Simulation summary

low-temperature trilithium arsenate
functional: PBE
atomic volume: 10.8 Å3/atom

Cu4CrF7 (space group R3m)
functional: PBE+U
atomic volume: 14.9 Å3/atom

LiPtCdGa (space group F-43m)
functional: PET-OMAD-S (machine-learned potential)
atomic volume: 15.4 Å3/atom

GaAl6SbAs6 (space group Cm)
functional: PBEsol
atomic volume: 23.7 Å3/atom

YZn3 (space group Fm-3m), under 3 GPa
functional: r²SCAN
atomic volume: 17.0 Å3/atom
experimental value: YZn3 (Pnma) at ambient pressure: volume = 18.62 Å³/atom (diffraction)

HfZrSi3 (space group Cc), ε_biax = -2.4% in the (001) plane
functional: r²SCAN
atomic volume: 16.0 Å3/atom

KMgLuN2 (space group P-4m2), under 3 GPa
functional: PBEsol
atomic volume: 19.0 Å3/atom

Mg3ZnO4 (space group P-43m), ε_biax = -1% in the (001) plane
functional: rigid-ion Morse (force field)
atomic volume: 12.0 Å3/atom

Ag2CuTi (space group P4/mmm), under 16 GPa
functional: PBEsol
atomic volume: 14.2 Å3/atom

NiAs-type zirconium monotelluride
functional: r²SCAN
atomic volume: 24.1 Å3/atom
experimental value: volume = 22.75 Å³/atom (diffraction)

LuInO2Se (space group P2/m), under 10 GPa
functional: PBEsol
atomic volume: 16.1 Å3/atom

HfZrSi2O8 (space group I-4m2), ε_biax = -3% in the (001) plane
functional: PET-OMAD-S (machine-learned potential)
atomic volume: 10.4 Å3/atom